[revTPSS] Tl2HgBiF6 in Fm-3m (remark: doubtful: it includes the strain energy of another functional's geometry): E_form = -1.70 eV per atom
[PW91] ordered WGe0.5Si1.5 in Amm2, biaxially strained by +1.6% in the (001) plane (remark: doubtful): density of electronic states g(E) within roughly 0.2 eV on either side of the Fermi level = 0.115 states/eV per atom
[DFT-PBE] Ta2O5 in Cm, uniaxially strained by +1.5% along [001]: cell volume per atom = 13.3 Å³/atom [observed: unstrained Ta2O5 (Pmmm): volume 12.73 Å³/atom (diffraction)]
[DFT-PBEsol] inverse trirutile Mn2TeO6 in P42/mnm (remark: doubtful): density of electronic states g(E) within roughly 0.4 eV on either side of the Fermi level = 0.232 states/eV per atom, spin polarization near E_F = 2.98 %
[DFT-PBE] TaTi3Si4 in Pmmm, biaxially strained by -0.5% in the (100) plane: distance from Ti to its farthest first-shell neighbor = 2.912 Å, relative change in the (100) interplanar spacing = 0.472 %
[DFT-PBEsol] TaNi2 in I4/mmm: density of electronic states g(E) within roughly 0.2 eV on either side of the Fermi level = 0.446 states/eV per atom, average v_F = 4.118 10⁵ m/s
[rev-vdW-DF2] RuBiCl in P3m1, lattice fixed to that of NbBiCl: calculated VBM–CBM gap = 0.00 eV
[EAM (force field)] WNiCuAl in P4mm (remark: doubtful: it relaxed to a cell whose proportions differ from the given one's by over 8%): K_0 = 131 GPa